Simulation summary

We ran SCAN on tetragonal perovskite BaTiO3 and found that its atomic volume is 12.9 A^3/atom. Measurements on it find a volume of 12.86 Å³/atom (diffraction).